Computed values

formula; space group; case; theory; volume [Å³ per atom]; experiment
ordered Ge₀.₅Si₀.₅C; P-4m2; at 5 GPa; GFN1-xTB (tight binding); 11.5; -
Rh-Zn compound Rh₃Zn; Pmmm; -; DFT (r2SCAN); 13.6; -
ordered In₀.₂Ga₀.₈P₀.₄Sb₀.₆; R3m; at 1 GPa; DFT (PBEsol); 25.7; -
CdZn4SSe4; R3m; -; Stillinger-Weber (force field); 23.1; -
CsSiH₂; C2; -; optB88-vdW; 26.4; -
ordered Sn₀.₂₅Si₀.₇₅; Pmmn; -; SCAN0; 22.9; -
lanthanum fluorosulfide; P-6m2; -; DFT (LDA); 18.9; LaSF (P4/nmm): volume = 19.09 Å³/atom (diffraction)
dicalcium silicide; Fm-3m; ε_[001] = +3%, uniaxial; DFT (r2SCAN); 31.4; -